| formula | space group | functional | enthalpy of formation [eV atom⁻¹] | measured |
|---|---|---|---|---|
| PtAs2 | Pa-3 | r2SCAN | -0.60 | formation enthalpy -175.7 kJ/mol (powder, 298 K, torsion effusion decomposition pressures) |
| PtAg24Sn7 | Imm2 | r2SCAN | 0.02 | - |
| Hf12ZrN7 | R-3 | r2SCAN | -1.33 | - |
| CaGeN₂ | I4̄2d, no. 122 | r2SCAN | -0.80 | - |
| Heusler InCu₂Lu | Fm3̄m, no. 225 | r2SCAN | -0.34 | - |
| InCd₂AgS₄ | Cm, no. 8 | HSE06 | -0.64 | - |
| AgSi29N40 | P1 | HSEsol | -1.14 | - |
| holmium gallium garnet (Ho₃Ga₅O₁₂) | - | r2SCAN | -2.85 | - |
| monetite (dibasic calcium phosphate) | P1, no. 1 | r2SCAN | -2.59 | CaHPO4 (triclinic, P-1): formation enthalpy -1820 kJ/mol (298 K) |
| Mg3Ir2O9 | R-3c | r2SCAN | -1.17 | - |
| VFeTe₂ | P2₁/c, no. 14 | r2SCAN+rVV10 | -0.36 | - |
| Zr₅Sc₃N₈ | R3̄m, no. 166 | r2SCAN | -2.06 | - |